Computed values

tetragonal TiOF2 [No. 99]
functional: hybrid DFT (HSE06)
calculated band gap: 4.87 eV
experimental value: TiOF2 (cubic, Pm-3m): band gap 2.97 eV (powder, UV-Vis diffuse reflectance)

SrCaH2F2 [P21/m]
functional: optB86b-vdW
E_form: -2.34 eV/atom

trigonal Rb2BiS2F [No. 164]
functional: r2SCAN+rVV10
atomic volume: 26.2 Å³/atom

LiAgI2 [I41/amd]
functional: r2SCAN+rVV10
net spin moment: 0.00 Bohr magnetons per atom

plumboselite (Pb3O2(SeO3)) [Cmc21]
functional: r2SCAN+rVV10
density: 8.08 g/cm^3
ΔE vs. competing phases: -19 meV atom⁻¹
atomization energy per atom: 4.15 eV/atom
experimental value: density 7.952 g/cm³ (plumboselite, orthorhombic, X-ray density)

layered perovskite K2MgF4
functional: r2SCAN+rVV10
remark: without LO-TO splitting
highest phonon wavenumber at q = 0 (without LO–TO splitting): 514 cm⁻¹

rhombohedral Li2BiCuI6 [No. 146]
functional: r2SCAN with spin-orbit coupling
r2SCAN overall share of conduction-band-edge spins along a single axis: 43 %
r2SCAN VBM valley splitting: 0.000 meV

NaAlSe2 [I-42d]
functional: DFT (PBEsol)
E_form: -1.00 eV/atom

hexagonal BaCeCl3F3 [No. 174]
functional: DFT (r2SCAN)
E_form: -3.22 eV/atom

tetragonal Li2Cd2In [No. 127]
functional: DFT (r2SCAN)
E_form: -0.20 eV/atom

tetragonal LiScNi2Sb2 [No. 115]
functional: r2SCAN+rVV10
E_form: -0.63 eV/atom

CaPdH2 [P4/mmm]
functional: DFT (r2SCAN)
intrinsic resistivity at 300 K: 8.4 micro-ohm cm

Zr2N2ICl [R3m]
functional: r2SCAN+rVV10
conduction-band effective mass: 0.83 m0

rhombohedral RbLiGe2I6 [No. 146]
functional: hybrid DFT (HSE06)
calculated band gap: 2.76 eV

TaReO6 [P4]
functional: DFT (r2SCAN)
net spin moment: 0.00 Bohr magnetons per atom

trigonal ThGa2C2 [No. 164]
functional: vdW-DF3-opt2
atomic volume: 14.1 Å³/atom

L21 Cu2ZrIn
functional: DFT (r2SCAN)
calculated band gap: 0.00 eV

trigonal Ca2Tl3In [No. 164]
functional: DFT (r2SCAN)
density: 8.04 g/cm^3
ΔE vs. competing phases: 62 meV atom⁻¹
atomization energy per atom: 2.50 eV/atom
density of states at the Fermi level: 0.45 per eV per atom

Li3ZnGa2 [I41/amd]
functional: DFT (r2SCAN)
E_form: -0.36 eV/atom

rhombohedral TiGe2N4 [No. 148]
functional: hybrid DFT (HSE06)
calculated band gap: 3.31 eV

cubic SrAcTl2 [No. 225]
functional: DFT (PBE)
density: 8.53 g/cm^3
ΔE vs. competing phases: -1 meV atom⁻¹
atomization energy per atom: 2.72 eV/atom
density of states at the Fermi level: 0.94 per eV per atom

tetragonal Ba2Sr3Ge3 [No. 108]
functional: DFT (r2SCAN)
spin polarization of the current (negative for minority spin): 0.0 %
minimum plasma frequency over all directions: 0.56 eV
free-carrier plasma frequency along the direction where it is highest: 0.73 eV
ρ0λ: 269.4 10⁻¹⁶ Ω m²
(ρλ)_min (best transport axis): 218.8 10⁻¹⁶ Ω m²
ρλ along the worst axis: 501.8 10⁻¹⁶ Ω m²

orthorhombic KMoO3F [No. 62]
functional: DFT (PBEsol)
E_form: -2.27 eV/atom

ThPtPo [P4/nmm]
functional: DFT (r2SCAN)
density: 12.47 g/cm^3
ΔE vs. competing phases: 56 meV atom⁻¹
atomization energy per atom: 5.74 eV/atom
density of states at the Fermi level: 0.30 per eV per atom